DFT results

We ran DFT-PBE on PbHfO₃ (lead hafnate) (Ima2) and found that its atomic volume is 15 Å³ per atom. When PbHfO3 (Pbam) is measured, the volume is 14.12 Å³/atom (diffraction).
We ran r2SCAN+rVV10 on Li₆YSb₃ (R3̄m) and found that its volumetric mass density is 4.21 g/cm3, its E_compound − E_competing phases is 4 meV per atom and its atomization energy per atom is 3.12 eV/atom.
We ran r2SCAN+U on Li₂FeSiO₄ (lithium iron silicate) (P2/c) and found that its atomic volume is 9 Å³ per atom. In experiments on Li2FeSiO4 (Pmn21), the volume is 10.44 Å³/atom (diffraction).
We ran r2SCAN+rVV10 on Cs₂WMn₂As₄ (P4₂/nnm) and found that its highest magnetic moment on any atom is 3.97 μB, its magnetic polarization J is 0.00 T, its spin polarization ratio at the Fermi energy (absolute value) is 0.0 % and its FM stabilisation energy against the most favourable competing order is -40.5 meV per magnetic atom.
When NiInCl₃ (Pm3̄m) is calculated with HSE06+D3, the calculated band gap is 2.1 eV.
We ran DFT-r2SCAN on MoReFeB₂ (Cmmm) and found that its highest magnetic moment on any atom is 2.65 μB, its magnetic polarization J is 0.00 T, its spin polarization ratio at the Fermi energy (absolute value) is 0.0 % and its FM stabilisation energy against the most favourable competing order is -132.8 meV per magnetic atom.
We ran DFT-r2SCAN on ZrNiAs (Pnma) and found that its net magnetic moment μ is 0.0 μB per atom.
We ran DFT-PBE on Zr2WRe3 (P63/mmc) and found that its atomic volume is 18 Å³ per atom.
When orthorhombic tin(II) selenide (Pnma) is calculated with optB86b-vdW, the calculated minimum direct energy gap is 0.69 eV. When SnSe (Pnma) is measured, the smallest direct gap is 1.06 eV (orthorhombic layered, single crystal, 300 K, spectroscopic ellipsometry).
When Mg₂P₃I (C2/c) is calculated with r2SCANh, the net magnetic moment μ is 0.0 μB per atom.
When TiNbCl (P3̄m1) is calculated with vdW-DF-cx, the net magnetic moment μ is 0.0 μB per atom.
When BaSiB₂O₆ (P2₁) is calculated with DFT-r2SCAN, the net magnetic moment μ is 0.0 μB per atom.
We ran r2SCAN+rVV10 on K₂AgVS₄ (Fddd) and found that its volumetric mass density is 2.94 g/cm3, its E_compound − E_competing phases is 43 meV per atom and its atomization energy per atom is 3.84 eV/atom.
When BaLaPt₂ (Fm3̄m) is calculated with DFT-PBE, the E_f is -0.8 eV/atom.
We ran r2SCAN+rVV10 on K₃Nb₃Si₂O₁₃ (P31c) and found that its E_f is -2.9 eV/atom.
We ran DFT-r2SCAN on Li₂AuF₆ (P4₂/mnm) and found that its volumetric mass density is 5.19 g/cm3 and its atomization energy per atom is 3.34 eV/atom.